DFT results

According to r2SCAN meta-GGA, a Cd2Sn2As3N(110) slab [C2] has a surface energy of 0.60 J/m2.
At the r2SCAN meta-GGA level, DyMgIn [P-62m] (remark: 4f moments left out) shows a net magnetic moment of 0.00 μB/atom.
At the HSE06 hybrid DFT level, double perovskite Ba2ScSbO6 shows a calculated band gap of 5.44 eV. Experiment gives it a band gap of 4.2 eV (powder, diffuse reflectance).
According to G0W0 with spin-orbit coupling, monoclinic Y2O3 [C2/m] has a calculated band gap of 6.24 eV. In the lab, Y2O3 (cubic, Ia-3) shows a band gap of 5.6 eV.
At the r2SCAN+rVV10 level, Li4SnSe4 [Pnma] shows a net magnetic moment of 0.00 μB/atom.
At the r2SCAN meta-GGA level, Ni3Zn22 [C2/m] shows a net magnetic moment of 0.00 μB/atom.
According to r2SCAN+rVV10, ZnSnAsP [Cc] has a density of 5.10 g/cm³, an energy above competing phases of 2 meV/atom and a cohesive energy of 3.19 eV/atom.
According to r2SCAN meta-GGA, Sc2Ni21B6 [Fm-3m] has a formation energy of -0.36 eV/atom.
According to PBEsol+DMFT at 600 K, perovskite CaNbO3 has a magnetic ions' share of the states at the poorer edge of the gap by DMFT, taken as 0 if there is no gap or a wide band sets it of 0.00 %.
At the r2SCAN meta-GGA level, a Mn2Fe5Al(111) slab [P4/mmm] shows a work function of 4.26 eV.
According to AFQMC on cohesion (with the RPA's size correction), BaMgF4 [Cmc21] has a cohesive energy by AFQMC of 5.173 eV per atom and a share of the cohesive energy that comes from correlation of 24 %.
According to r2SCAN meta-GGA, L12 MnNi3 [Pm-3m] has a volume of 11.2 Å³/atom. In experiments on it, the volume is 11.60 Å³/atom (diffraction).
According to derived from G0W0 from HSE06, Na2Sn2O3 [I213] has a widening of HSE06's gap by G0W0 of 0.59 eV.
According to r2SCAN meta-GGA, Ta2V2C3 [C2/m] has a density of 10.51 g/cm³, an energy above competing phases of 2 meV/atom, a cohesive energy of 7.55 eV/atom and a states at Fermi level of 0.50 per eV per atom.
According to r2SCAN meta-GGA, CuRuO4 [Pnc2] has a shear modulus of 83 GPa and a Young's modulus of 217 GPa.
At the r2SCAN meta-GGA level, Fe2CuGe2 [Pmma] shows a net magnetic moment of 0.00 μB/atom.